Simulation summary

When CuAu-ordered copper aluminum disulfide is calculated with GGA-PBEsol, the cell volume per atom is 18.0 Å³ per atom. In the lab, CuAlS2 (I-42d) shows a volume of 18.57 Å³/atom (diffraction).
When Cu2HgSiSeTe3 (Cm) (ε_[100] = -3.6%, uniaxial) is calculated with r²SCAN, the cell volume per atom is 26.2 Å³ per atom.
We ran N12 on BeOsGe (I4mm) and found that its static dielectric constant is 36.7.
When SbS2 (C2/m) is calculated with GGA-PBEsol, the theoretical band gap is 0.97 eV.
We ran optB88-vdW on Y6Zn3AlGa2 (Immm) and found that its density of electronic states g(E) within roughly 0.4 eV on either side of the Fermi level is 0.656 states/eV per atom.
We ran HSE on LaTiTaO6 (P-31c) (+1% biaxial strain in the (0001) plane, other dimensions held) and found that its theoretical minimum direct band gap is 5.225 eV.
When RbLaSeTe (R3m) is calculated with GGA-PBEsol, the hole effective mass m_h* harmonically averaged over directions is 0.541 m_e, the modulus of rigidity (Hill average) is 17.24 GPa, the isotropic Young's modulus in the Voigt–Reuss–Hill (VRH) scheme is 43.53 GPa, the elastic modulus C11 is 57.65 GPa and the elastic modulus C12 is 17.72 GPa.
We ran LDA on ZrPd2 (I4/mmm) (on the lattice of TiPd2) and found that its density of electronic states g(E) within roughly 0.2 eV on either side of the Fermi level is 0.593 states/eV per atom.